According to r2SCAN meta-GGA, CuPt-type In0.5Ga0.5P (on the lattice of InAlP2) has a hole effective mass (harmonic mean over directions) of 0.205 m_e.
According to PBE+U, Cr8Co3MgO16 [P-4m2] has a magnetization M of 0.54 μB per atom.
According to PBE0@PBE, SnCaO3 [R3m] has a calculated direct band gap of 5.269 eV.
According to CHGNet 0.3.0 (machine-learned potential), ordered Sc0.6In0.4N [R-3m] (-1.6% biaxial strain in the (0001) plane) has a strain energy of 4.897 meV atom⁻¹ and a mean in-plane normal stress in the tension-positive convention of -4.149 GPa.
At the DFT-LDA level, TaHfC2 [R-3m] (on the lattice of HfZrC2) shows a density of electronic states g(E) within roughly 0.2 eV on either side of the Fermi level of 0.311 states/eV per atom and an average Fermi velocity of 6.814 10⁵ m/s.
At the GGA-PBE level, GaIn3NSb3 [Pmm2] shows an atomic volume of 28.7 Å³ per atom.
According to r2SCAN meta-GGA, ZnTe [P6422] has a relative energy vs. the sphalerite-type polymorph of 164.7 meV atom⁻¹.
At the r2SCAN meta-GGA level, Si3C [P-4m2] (+3.6% biaxial strain in the (001) plane, other dimensions held) (remark: without LO-TO splitting) shows a highest Γ-point phonon frequency of 584 cm^-1.
According to GGA-PBE, Mn4Sc4Si7 [Fmmm] has an atomic volume of 14.7 Å³ per atom.
At the PBE+D3(BJ) level, SnSSe [P2/m] (+3% uniaxial strain along [001]) shows a unit cell dimension a of 5.844 Å, a unit cell dimension b of 3.738 Å, a c lattice constant of 6.685 Å, a theoretical density of 5.225 g cm⁻³, a mean nearest-neighbour (NN) spacing of 2.647 Å and a shortest S–X distance (X in the first shell) of 2.608 Å.
According to GGA-PBE, Hg3SSeTe [P3m1] (+0.8% biaxial strain in the (0001) plane) has a strain energy of 0.860 meV atom⁻¹ and a mean in-plane normal stress in the tension-positive convention of 0.564 GPa.
According to HSE06@PBE, rock-salt AgCl [Fm-3m] (on the lattice of NaCl) has a calculated bandgap of 2.36 eV. Experiment gives unstrained AgCl (Fm-3m) a band gap of 3.0 eV.